First-principles data

| Crystal | Space group | Method | Result | expt. |
|---|---|---|---|---|
| ReBeB | Pnma | r2SCAN | formation energy -0.35 eV/atom | - |
| ScIrSi | Pnma | r2SCAN | V/N 15.9 Å3/atom | - |
| Cs2CoMnS4 | Imm2 | r2SCAN | magnetic moment per atom 0.00 μB per atom | - |
| NaGaH4 (sodium tetrahydrogallate) | Cmcm | r2SCAN | crystal density 2.06 g/cc; energy relative to competing phases -17 meV atom⁻¹; crystal binding energy relative to isolated atoms 2.37 eV/atom | - |
| tapiolite-(Mn) (manganese tantalate) | - | r2SCAN+rVV10 | V/N 11.7 Å3/atom | MnTa2O6 (Pbcn): volume = 11.71 Å³/atom (diffraction) |
| CsAg3Se2 | C2/m | r2SCAN+rVV10 | formation energy -0.53 eV/atom | - |
| molybdomenite (lead selenite) | - | r2SCAN | calculated energy gap 3.45 eV | band gap = 3.17 eV |
| HfTi2Al | P4/mmm | r2SCAN | crystal density 7.05 g/cc; crystal binding energy relative to isolated atoms 5.07 eV/atom; N(EF) 0.95 per eV per atom | - |
| LiRh4Al8 | I4/mmm | PBE | crystal density 5.20 g/cc; crystal binding energy relative to isolated atoms 4.68 eV/atom; N(EF) 0.38 per eV per atom | - |
| Bi4SnTe7 | P3m1 | HSE06 | calculated energy gap 0.16 eV | - |
| Rb3AlF6 | Fm-3m | PBE | crystal density 3.58 g/cc; energy relative to competing phases 6 meV atom⁻¹; crystal binding energy relative to isolated atoms 4.40 eV/atom | - |
| YOsIrSi | F-43m | r2SCAN+rVV10 | crystal density 13.10 g/cc; energy relative to competing phases 586 meV atom⁻¹; crystal binding energy relative to isolated atoms 6.61 eV/atom | - |
| ordered Ba0.5Ca0.5HfO3 | I-42m | r2SCAN | crystal density 7.63 g/cc; energy relative to competing phases 52 meV atom⁻¹; crystal binding energy relative to isolated atoms 6.99 eV/atom | - |
| MnCrF6 | P-1 | PBE | crystal density 3.58 g/cc; energy relative to competing phases 33 meV atom⁻¹; crystal binding energy relative to isolated atoms 4.39 eV/atom | - |
| ClF (chlorine monofluoride) | P21/c | HSE06 | calculated min. direct gap 3.81 eV | - |
| HfPdGe | F-43m | r2SCAN | formation energy -0.78 eV/atom | - |
| Li2CrO4 | I-42d | r2SCAN+U | formation energy -2.07 eV/atom | Li2CrO4 (R-3): formation enthalpy = -331.9 kcal/mol (298 K) |
| Li2ZnS2 | P3m1 | AFQMC on cohesion (against r2SCAN) | auxiliary-field quantum Monte Carlo correction to the cohesive energy 0.07 eV/atom | - |
| Ca3MgPb2 | I-42d | r2SCAN | formation energy -0.57 eV/atom | - |
| Rb2MnTe2 | Ibam | HSE06 | calculated min. direct gap 3.29 eV | - |
| NaGeO(AsO4) | C2/c | the RPA on the volume (on PBEsol's orbitals) | RPA equilibrium volume 11.05 Å3/atom | - |
| CsAs | P21/c | r2SCAN+rVV10 | magnetic moment per atom 0.00 μB per atom | - |
| CsTiTe2 | C2/m | r2SCAN | formation energy -1.01 eV/atom | - |
| NaYb(CO3)2 | R-3 | r2SCAN | crystal density 4.45 g/cc; crystal binding energy relative to isolated atoms 5.70 eV/atom | - |